Computed values

| formula | symmetry | measured | method | remark | volume per atom [Å^3/atom] |
|---|---|---|---|---|---|
| Ca3SnTe4 | Pm-3m | - | DFT-LDA | - | 30.7 |
| rhombohedral Ag2Au3Bi | R32, rhombohedral | - | PET-OMat-S (machine-learned potential) | - | 19.9 |
| L12 Au3Pd | - | - | GGA-PBE | - | 17.2 |
| triclinic InN6Si2YZn2 | P1, triclinic | - | r²SCAN | - | 12.1 |
| monoclinic AlGa2In3O12Zn3 | Cm, monoclinic | - | GGA-PBEsol | - | 11.5 |
| cubic AsB | - | volume = 13.63 Å³/atom (diffraction) | GGA-PBE | - | 13.9 |
| orthorhombic Ag3AuPb3Sb | Pmm2, orthorhombic | - | GGA-PBEsol | - | 23.8 |
| wurtz-stannite CdGeLi2O4 | - | volume = 11.65 Å³/atom (diffraction) | DFT-LDA | - | 11.3 |
| tetragonal ordered Cs1.5Rb0.5PtCl6 | P-4m2, tetragonal | - | r²SCAN | - | 30.0 |
| Ga2Al2C3 | R-3m | - | GGA-PBE | - | 12.2 |
| CaCu5-type Ni5Y | - | volume = 13.58 Å³/atom (diffraction) | DFT-LDA | doubtful | 12.6 |
| L10 AgAu | P4/mmm | - | MACE-MPA-0 (machine-learned potential) | - | 18.0 |
| Sc4CN3 | Pm-3m | - | r²SCAN+D3(BJ) | - | 11.6 |
| MgMn2Ir | Ama2 | - | GGA-PBE | not the ground state | 15.1 |
| rhombohedral ordered Zn0.5Cd0.5Si0.5Ge0.5O3 | R3, rhombohedral | - | GGA-PBE | - | 9.9 |
| monoclinic Al2B3GaIn4Sb10 | C2, monoclinic | - | PET-OMat-S (machine-learned potential) | - | 28.4 |
| tetragonal AlCu | P4/mmm, tetragonal | AlCu (C2/m): volume = 14.03 Å³/atom (diffraction) | GGA-PBEsol | - | 13.0 |
| InGaSeTe | P3m1 | - | PBE+D3(BJ) | - | 29.6 |
| CrB-type BV | - | volume = 9.43 Å³/atom (diffraction) | SevenNet-0 (machine-learned potential) | - | 9.1 |
| Al2In2BP5 | Cm | - | r²SCAN | - | 20.3 |
| orthorhombic CHf2N4Nb3 | Immm, orthorhombic | - | GGA-PBE | - | 11.3 |
| monoclinic ordered Sn0.25Si0.75O2 | C2/m, monoclinic | - | SevenNet-0+D3(BJ) (machine-learned potential) | - | 8.9 |
| monoclinic S3Sb2 | C2/m, monoclinic | S3Sb2 (Pnma): volume = 24.37 Å³/atom (diffraction) | DFT-LDA | - | 22.9 |
| rock-salt CaSe | Fm-3m | - | revTPSS | - | 26.2 |